Calculations on Al2O3 (aluminium oxide) [Cmc2_1] with HSE06 yield a mean atomic volume of 13.2 Å³ per atom. Experiment gives Al2O3 (R-3c) a volume of 8.47 Å³/atom (diffraction).